| crystal | symmetry | system | functional | remark | result | experimental value |
|---|---|---|---|---|---|---|
| tetragonal Ti2RuSi2 | P4/mbm, #127 | under uniaxial strain of -2.4% in the [100] direction | HLE17 | - | density of states within about 0.2 eV of the Fermi level 0.625 states/eV per atom | - |
| InGaB2P4 | P1 | - | PBEsol | - | energy of formation -0.06 eV per atom | - |
| rhombohedral RbYCl2Br2 | R3m, #160 | - | r2SCAN | - | volume 32.2 Å³ per atom | - |
| hexagonal CrAu3 | P6_3/mmc, #194 | ++−− spin pattern | PBEsol | - | mean distance to the nearest neighbour 2.819 Å | - |
| wurtzite-stannite Cu2HgGeS4 | Pmn21 | +1.5% biaxial strain in the (010) plane | HSE06 | - | calculated band gap 1.21 eV | unstrained Cu2HgGeS4 (high-temperature orthorhombic, Pmn21): band gap 1.6 eV |
| tetragonal HgI | I4/mmm, #139 | P = 2 GPa | r²SCAN+D3(BJ) | - | calculated smallest direct gap 1.992 eV | - |
| ZnB2O4 | I4/m | - | r²SCAN0 | - | calculated smallest direct gap 7.074 eV | - |
| Li6Si | R-3m | - | LDA | - | energy of formation -0.19 eV per atom | - |
| Na3GaTe4 | I-42m | - | vdW-DF-cx | - | density of states within about 0.2 eV of the Fermi level 1.130 states/eV per atom | - |
| triclinic C8H12N4 | P-1, #2 | - | r²SCAN+D3(BJ) | doubtful | volume 9.3 Å³ per atom | volume 9.86 Å³/atom (183 K, diffraction) |
| trigonal Co2Pd | P-3m1, #164 | - | MACE-MPA-0 (machine-learned potential) | - | volume 12.7 Å³ per atom | - |
| cubic FeIrPtGa | F-43m, #216 | - | r2SCAN | - | energy of formation -0.33 eV per atom | - |
| triclinic C10H8Br2F2Sb2Pd | P-1, #2 | - | rVV10 | - | calculated band gap 0.00 eV | - |
| monoclinic C6H5AsO3 | P2_1/m, #11 | P = 1 GPa | rVV10 | - | volume 10.2 Å³ per atom | - |
| Zr2I5F | Amm2 | - | r²SCAN+D3(BJ) | - | calculated band gap 0.15 eV | - |
| tetragonal AgPbSeF | P4/nmm, #129 | +1% (001) biaxial strain | HSE06 | - | strain normal to the (001) plane -1.270 % | - |
| orthorhombic PbSnS2 | Amm2, #38 | +1% (001) biaxial strain | HSE06 | - | calculated band gap 1.25 eV | unstrained PbSnS2 (Pnma): optical gap 1.05 eV |
| MgZn5S4Te2 | R3 | - | r²SCAN0 | - | onset of strong absorption (10 per μm) 4.892 eV; reflectance at 589 nm 16.06 %; refractive index at 589 nm 2.337; extinction coefficient at 589 nm 0.000; refractive index at 193 nm 2.970; extinction coefficient at 193 nm 1.594 | - |
| tetragonal NaHTe | P4/nmm, #129 | - | r²SCAN+D4 | - | hole mass (harmonic mean over directions) 0.863 m_e | - |
| trigonal In4Al2N3As3 | P3m1, #156 | - | MACE-MPA-0 (machine-learned potential) | - | shear modulus (Hill average) 26.89 GPa; Young's modulus (Hill average) 72.81 GPa; elastic constant C11 109.8 GPa; elastic constant C12 65.12 GPa; elastic constant C13 65.65 GPa; elastic constant C33 141.3 GPa | - |
| hexagonal CoPd5 | P-6m2, #187 | +0.8% (0001) biaxial strain | EAM (force field) | - | energy relative to the unstrained cell 1.840 meV/atom; mean in-plane stress, positive in tension 2.507 GPa | - |
| tetragonal Y4ScP5 | I4/m, #87 | - | WC | - | density of states within about 0.2 eV of the Fermi level 0.117 states/eV per atom | - |
| hexagonal Cu7Ag | P-6m2, #187 | +1.5% (10-10) biaxial strain, out-of-plane dimension fixed | r2SCAN | - | mean distance to the nearest neighbour 2.567 Å; shortest distance from Cu to its first shell of neighbours 2.513 Å; longest distance from Cu to its first shell of neighbours 2.744 Å | - |
| triclinic ZnGa2SSe3 | P1, #1 | - | r2SCAN | - | volume 23.4 Å³ per atom | - |